{"compound": "orthorhombic I1 In1 Te1", "space_group": "No. 31", "method": "r²SCAN+rVV10", "mean atomic volume [Å3/atom]": 39.1, "experimental value": "I1 In1 Te1 (P21/c): volume = 38.96 Å³/atom (diffraction)"}
{"compound": "trigonal As2 Ga2 Te5", "space_group": "No. 164", "method": "r²SCAN+rVV10", "mean atomic volume [Å3/atom]": 29.3}
{"compound": "hexagonal Ac1 C6", "space_group": "No. 191", "method": "DFT (PBEsol)", "mean atomic volume [Å3/atom]": 11.7}
{"compound": "hexagonal Ir2 Li5 Pd1 Pt2", "space_group": "No. 187", "method": "r²SCAN+rVV10", "mean atomic volume [Å3/atom]": 13.3}
{"compound": "rhombohedral Mn1 Ni3 O4", "space_group": "No. 166", "method": "r²SCAN+U", "mean atomic volume [Å3/atom]": 9.6}
{"compound": "C14 LuMg₂", "space_group": "No. 194", "method": "r2SCAN meta-GGA", "mean atomic volume [Å3/atom]": 24.7}
{"compound": "orthorhombic Au2 Cd1 Cs2", "space_group": "No. 71", "method": "r2SCAN meta-GGA", "mean atomic volume [Å3/atom]": 34.0}
{"compound": "orthorhombic Bi1 O3 Pr1", "space_group": "No. 62", "method": "r2SCAN meta-GGA", "mean atomic volume [Å3/atom]": 16.3}
{"compound": "tetragonal Ag1 Br4 Cl2 Cs2 Ge1", "space_group": "No. 139", "system": "NM calculation", "method": "r²SCAN+rVV10", "mean atomic volume [Å3/atom]": 30.0}
{"compound": "trigonal Al1 F6 Na3", "space_group": "No. 162", "system": "NM calculation", "method": "r²SCAN+rVV10", "mean atomic volume [Å3/atom]": 14.9, "experimental value": "Al1 F6 Na3 (P21/c): volume = 11.79 Å³/atom (295 K, diffraction)"}
{"compound": "orthorhombic Ga1 Pb1 Sr2", "space_group": "No. 38", "method": "r2SCAN meta-GGA", "mean atomic volume [Å3/atom]": 33.8}
{"compound": "orthorhombic Cd1 Cs2 Se4 Zr1", "space_group": "No. 70", "method": "r2SCAN meta-GGA", "mean atomic volume [Å3/atom]": 55.6}
{"compound": "hexagonal Pd1 Re3", "space_group": "No. 194", "method": "r2SCAN meta-GGA", "mean atomic volume [Å3/atom]": 14.6}
{"compound": "trigonal B1 Cl3 F4 Sn2", "space_group": "No. 157", "method": "vdW-DF2", "mean atomic volume [Å3/atom]": 20.7}
{"compound": "tetragonal C1 Re1 Ti2", "space_group": "No. 123", "method": "r2SCAN meta-GGA", "mean atomic volume [Å3/atom]": 13.3}
{"compound": "triclinic B6 Mo3 Rh4 Ru2", "space_group": "No. 1", "method": "r2SCAN meta-GGA", "mean atomic volume [Å3/atom]": 10.9}
{"compound": "monoclinic Ge1 S1 Se3 Sn1 Sr1", "space_group": "No. 9", "method": "r²SCAN+rVV10", "mean atomic volume [Å3/atom]": 26.7}
{"compound": "PbTiF6", "space_group": "F-43m", "method": "r2SCAN meta-GGA", "mean atomic volume [Å3/atom]": 15.2}
{"compound": "AlO(OH)", "space_group": "Pmn21", "method": "HSE06 hybrid DFT", "mean atomic volume [Å3/atom]": 7.0, "experimental value": "volume = 7.05 Å³/atom (diffraction)"}
{"compound": "tetragonal Co2 Si2 Ta1", "space_group": "No. 139", "method": "r²SCAN+rVV10", "mean atomic volume [Å3/atom]": 12.4}
{"compound": "Cs2Ge2Se5", "space_group": "P-43m", "method": "r²SCAN+rVV10", "mean atomic volume [Å3/atom]": 40.2}
{"compound": "cubic N1 Na3", "space_group": "No. 221", "method": "B3LYP", "mean atomic volume [Å3/atom]": 26.1, "experimental value": "volume = 26.37 Å³/atom (293 K, diffraction)"}
{"compound": "rhombohedral B1 H1 O2", "space_group": "No. 166", "method": "HSE06 hybrid DFT", "mean atomic volume [Å3/atom]": 5.4, "experimental value": "B1 H1 O2 (P21/c): volume = 8.88 Å³/atom (diffraction)"}
{"compound": "cubic Cu1 Sc1 Sn1", "space_group": "No. 216", "method": "r2SCAN meta-GGA", "mean atomic volume [Å3/atom]": 19.8}
{"compound": "triclinic H1 O4 Rb2 Ta1", "space_group": "No. 1", "method": "r2SCAN meta-GGA", "mean atomic volume [Å3/atom]": 15.0}
{"compound": "orthorhombic H2 Ni1 Ta1", "space_group": "No. 63", "method": "r2SCAN meta-GGA", "mean atomic volume [Å3/atom]": 8.4}
{"compound": "orthorhombic Ca1 Cu3 Zn2", "space_group": "No. 65", "method": "DFT (PBEsol)", "mean atomic volume [Å3/atom]": 15.3}
{"compound": "tetragonal Br6 In2 Zr1", "space_group": "No. 128", "method": "r²SCAN+rVV10", "mean atomic volume [Å3/atom]": 31.4}
{"compound": "trigonal Br3 Cl3 Li4 Na2", "space_group": "No. 156", "method": "r2SCAN meta-GGA", "mean atomic volume [Å3/atom]": 23.7}
{"compound": "α-CuAlCl₄", "method": "r2SCAN meta-GGA", "mean atomic volume [Å3/atom]": 24.6, "experimental value": "CuAlCl4 (Pna21): volume = 25.06 Å³/atom (293 K, diffraction)"}
{"compound": "PdCl4", "space_group": "Cmmm", "method": "r²SCAN+rVV10", "mean atomic volume [Å3/atom]": 21.7}
{"compound": "NaMg2Se2Cl", "space_group": "Cmc21", "method": "r2SCAN meta-GGA", "mean atomic volume [Å3/atom]": 27.4}